{"compound": "Cs3Sm2DySe6", "space_group": "C2/m", "method": "r2SCAN+rVV10", "volume [Å³/atom]": 32.7}
{"compound": "trigonal Cs2LiRhBr6", "space_group": "P-3m1", "method": "r2SCAN+rVV10", "volume [Å³/atom]": 30.2}
{"compound": "tetragonal Rb4Ca3Cl10", "space_group": "I4/mmm", "method": "r2SCAN+rVV10", "volume [Å³/atom]": 31.1}
{"compound": "RbTmTe4", "space_group": "P4/nbm", "method": "r2SCAN+rVV10", "volume [Å³/atom]": 34.4}
{"compound": "triclinic Fe3OF5", "space_group": "P1", "method": "r2SCAN+U", "volume [Å³/atom]": 11.8}
{"compound": "triclinic RbRa2Fe2F9", "space_group": "P1", "method": "r2SCAN+U", "volume [Å³/atom]": 15.7}
{"compound": "tetragonal La4Ni3Bi8", "space_group": "P-4m2", "method": "r2SCAN+rVV10", "volume [Å³/atom]": 27.4}
{"compound": "tetragonal Ac2Fe3CoSi4", "space_group": "P-4m2", "method": "r²SCAN", "volume [Å³/atom]": 18.1}
{"compound": "monoclinic strontium germanate", "space_group": "P21/c", "method": "r²SCAN", "volume [Å³/atom]": 15.7, "experiment": "SrGeO3 (C2/c): volume = 15.91 Å³/atom (293 K, diffraction)"}
{"compound": "TaMn2Ga5", "space_group": "I4/mmm", "method": "r²SCAN", "volume [Å³/atom]": 14.7}
{"compound": "Ba5In", "space_group": "P4/mmm", "method": "r²SCAN", "volume [Å³/atom]": 58.0}
{"compound": "tetragonal La2IrAu3Ge4", "space_group": "P4mm", "method": "r²SCAN", "volume [Å³/atom]": 20.4}
{"compound": "triclinic PdAuF6", "space_group": "P-1", "method": "r²SCAN", "volume [Å³/atom]": 13.7}
{"compound": "cubic ScHfFeRu", "space_group": "F-43m", "method": "r²SCAN", "volume [Å³/atom]": 16.0}
{"compound": "orthorhombic BaTbMn2O6", "space_group": "Cmmm", "method": "r2SCAN+U", "volume [Å³/atom]": 11.6}
{"compound": "Cs3PuCl7", "space_group": "Cm", "method": "r2SCAN+U", "volume [Å³/atom]": 37.9}
{"compound": "hexagonal MnV4S8", "space_group": "P63/mmc", "method": "r²SCAN", "volume [Å³/atom]": 17.1}
{"compound": "ScHf3C4", "space_group": "P2/c", "method": "r²SCAN", "volume [Å³/atom]": 12.5}
{"compound": "triclinic CuH10As4O16", "space_group": "P-1", "method": "r2SCAN+U+rVV10", "volume [Å³/atom]": 9.9}
{"compound": "RaBiO(BO3)", "space_group": "Pnma", "method": "r²SCAN", "volume [Å³/atom]": 16.5}
{"compound": "triclinic AmI4", "space_group": "P-1", "method": "r2SCAN+rVV10", "volume [Å³/atom]": 41.3}
{"compound": "cubic BaLa3Mn4O12", "space_group": "Im-3m", "method": "r2SCAN+U", "volume [Å³/atom]": 11.9}
{"compound": "orthorhombic Sr2Ni2Ir", "space_group": "Immm", "method": "r²SCAN", "volume [Å³/atom]": 20.9}
{"compound": "Ca2Ni6BP", "space_group": "R-3m", "method": "r²SCAN", "volume [Å³/atom]": 13.7}